Simulation summary

| Compound | Space group | System | measured | Theory | Remark | Result |
|---|---|---|---|---|---|---|
| Ga5P4As(11-20) surface | R3m | 3.9 Å film | bulk Ga5P4As (alloy, F-43m): band gap = 2.2 eV (300 K) | DFT-PBEsol | - | calculated Eg 1.71 eV |
| strontiofluorite (strontium fluoride) | - | - | - | r²SCAN+D3(BJ)-ATM | - | calculated smallest valence-to-conduction band gap at the same k-point 7.745 eV |
| KIn2Ga2(100) surface | I4/mmm | 6.9 Å film | - | DFT-PBEsol | - | average nearest-neighbor distance 2.857 Å; film thickness measured between the outermost atomic centers 4.888 Å; min. internuclear distance 2.554 Å |
| gallium arsenide (GaAs) | P-3m1 | tin substituting for gallium, 1 in 18 | - | DFT-PBE | - | lattice parameter a 3.800 Å; unit-cell edge length c 6.433 Å; ⟨d⟩ from the doped site to its 6 NNs 2.816 Å; ΔV/V (per-atom volumes) 1.483 % |
| macedonite (lead titanate) | - | chlorine substituting for oxygen (next to 1 Ti), 5.56% Cl | - | PBEsol+U | - | net spin magnetisation per cell 1 μB; largest atomic spin magnetic moment 0.634 μB |
| CdInAlO4 | R3m | - | - | DFT-PBEsol | doubtful: it includes the strain energy of another functional's geometry | E_form -1.95 eV/atom |
| In3As2Sb | F222 | - | - | SevenNet-l3i5 (machine-learned potential) | - | volume 31.9 Å³/atom |
| Mg2CdZn3O6 | P3m1 | neutral missing oxygen atom (site 2 of 6), 48-atom cell | - | DFT-PBE | - | calculated widest gap in the density of states around EF 0.826 eV; calculated energy of the lowest unoccupied state relative to the highest occupied state 0.826 eV |